PBEsol gives anti-CdI2-type Ta2C (pressurized to 3 GPa) an atomic volume of 13.5 Å³ per atom. When Ta2C (P-3m1) at ambient pressure is measured, the volume is 13.77 Å³/atom (293 K, diffraction).

r²SCAN predicts that CsCl-type AgCd ([111] axis strained uniaxially by +2.4%) has an atomic volume of 18.9 Å³ per atom. When unstrained AgCd (Pm-3m) is measured, the volume is 18.46 Å³/atom (diffraction).

PET-OMAD-S (machine-learned potential) gives hexagonal BeTiSi (P63/mmc) an atomic volume of 12.3 Å³ per atom.

PET-OMAD-S (machine-learned potential) predicts that corundum-type Ga2O3 has an atomic volume of 9.7 Å³ per atom. Measurements on Ga2O3 (C2/m) find a volume of 10.44 Å³/atom (273 K, diffraction).

PBEsol predicts that β-LiAl (Fd-3m) (at 5 GPa) has an atomic volume of 14.5 Å³ per atom.

PET-OMat-S (machine-learned potential) gives trigonal InGaAlP3 (P3m1) an atomic volume of 22.6 Å³ per atom.

rSCAN predicts that wurtzite BAs (P63mc) has an atomic volume of 13.7 Å³ per atom. When BAs (F-43m) is measured, the volume is 13.63 Å³/atom (diffraction).

vdW-DF-C09 predicts that fluorite-type AuGa2 (ε_biax = +1.5% in the (001) plane) has an atomic volume of 19.6 Å³ per atom. In experiments on unstrained AuGa2 (Fm-3m), the volume is 18.57 Å³/atom (diffraction).

TPSS gives rock-salt SrTe (Fm-3m) an atomic volume of 37.9 Å³ per atom.

PET-OMat-S (machine-learned potential) predicts that zinc-blende BeTe (pressurized to 2 GPa) has an atomic volume of 22.0 Å³ per atom.

spline MEAM (force field) predicts that body-centered cubic Mo (pressurized to 2.5 GPa) has an atomic volume of 15.7 Å³ per atom. In the lab, Mo (Im-3m) at ambient pressure shows a volume of 15.57 Å³/atom (diffraction).

PBE predicts that tetragonal Zr2TaWN2 (P4mm) has an atomic volume of 14.9 Å³ per atom.